Calculated properties

Calculations on chalcopyrite copper gallium sulfide (+2.4% biaxial strain parallel to (100), zero out-of-plane strain) with DFT (r2SCAN) yield an energy relative to the unstrained structure of 11.26 meV per atom and a direction-averaged in-plane stress σip (positive for tension) of 4.046 GPa.
In experiments on SiO2 (amorphous, silica glass), the static permittivity is 3.8 (298 K). Calculations on fluorite-type silica with DFT (LDA) yield an εs of 33.0.
Calculations on wolframite-type scandium tantalate (P2/c) ((001) in-plane biaxial strain of -1.5%) with PET-MAD-S 1.6+D3(BJ) (machine-learned potential) yield an atomic volume of 11.3 Å³ per atom.
Calculations on K5AuPAs (P63mc) with HSE06@PBE yield a calculated direct band gap of 1.357 eV.
Calculations on Sn6PAs3 (R-3m) with PET-OMat-S (machine-learned potential) yield a formation enthalpy of 0.18 eV atom⁻¹.
With PBE0, we obtain for GeHfN2 (R-3m) a calculated direct band gap of 2.331 eV.
Calculations on Nb2WMoSe8 (Pmm2) (-0.5% biaxial strain in the (010) plane) with r²SCAN+D3(BJ) yield a longest Se–neighbour distance in the first coordination sphere of 2.599 Å.
With MACE-MPA-0 (machine-learned potential), we obtain for Ge2GaSb3Se8 (C222) (remark: without LO-TO splitting) a maximum zone-center phonon frequency (no LO-TO splitting) of 173 1/cm.
Calculations on GeSi7C8 (Pm) (with the lattice vectors of SnSi7C8) with HSE06@PBE yield a calculated direct band gap of 3.078 eV.
With mBJ, we obtain for GeSiO4 (Cmmm) (+2% uniaxial deformation along [100]) a calculated direct band gap of 4.667 eV.
When GaSe (phase not stated) is measured, the formation enthalpy is -0.8354 eV/atom. Calculations on beta-GaSe (P63/mmc) with PET-OMat-S (machine-learned potential) (remark: doubtful: it includes the strain energy of another functional's geometry) yield a formation enthalpy of -0.57 eV atom⁻¹.
Measurements on unstrained NaFeO2 (β, Pna21) find an ordered moment of 4.2 μB (for Fe, 290 K). Calculations on sodium ferrite (C2/m) (uniaxial [001] strain of +2%, laterally clamped) with DFT (r2SCAN) yield a maximum atom-resolved spin moment of 4.075 μ_B.
With DFT (PBE), we obtain for Ca2SSe (P-6m2) a wavenumber of the lowest-lying optical phonon at the Brillouin zone centre (negative if imaginary) of 100.9 1/cm.
Calculations on LuIn3 (Pm-3m) (on the lattice of LaIn3) with DFT (r2SCAN) yield an average nearest-neighbour interatomic distance of 3.370 Å and an average distance from the Lu site to its 12 nearest neighbors of 3.370 Å.
Calculations on WSeTe (P-6m2) (+1.5% biaxial strain in the (0001) plane) with PBE+D3(BJ) (remark: without LO-TO splitting) yield a maximum zone-center phonon frequency (no LO-TO splitting) of 287 1/cm.
Calculations on BaCaMn2O6 (P4/mmm) (+1% biaxial strain in the (001) plane) with DFT (PBE) (remark: not the ground state) yield an atomic volume of 11.7 Å³ per atom.
Calculations on hafnium titanate (Pc) ((001) in-plane biaxial strain of -2.4%) with DFT (PBEsol) yield a longest Hf–neighbour distance in the first coordination sphere of 2.266 Å and a strain perpendicular to the (001) plane of 2.309 %.
Calculations on lithium tantalum sulfide (Li5TaS5) (C2/m) with MACE-MPA-0 (machine-learned potential) yield a wavenumber of the lowest-lying optical phonon at the Brillouin zone centre (negative if imaginary) of -86.62 1/cm.
With DFT (PBE), we obtain for molybdenum titanium nitride (Mo5TiN6) (P-3m1) a formation enthalpy of -0.39 eV atom⁻¹.
With DFT (PBEsol), we obtain for CoRbPBr (Cc) a formation enthalpy of -0.52 eV atom⁻¹.
In experiments on SrTiO3 (cubic perovskite, Pm-3m), the smallest direct gap is 3.77 eV (single crystal, 300 K, spectroscopic ellipsometry). Calculations on strontium titanate (P4mm) with GW (G₀W₀@PBE) yield a calculated direct band gap of 3.800 eV.
Calculations on yttrium scandium indium nitride (YScInN3) (P3m1) with DFT (r2SCAN) yield a formation enthalpy of -1.36 eV atom⁻¹.
With PW91, we obtain for TlAgGe2O6 (R-3) (with the lattice vectors of AgInGe2O6) a calculated band gap of 0.55 eV.
With DFT (PBEsol), we obtain for yttrium lutetium oxide (YLuO3) (P63/mmc) (-3.6% uniaxial deformation along [0001]) a calculated direct band gap of 2.901 eV.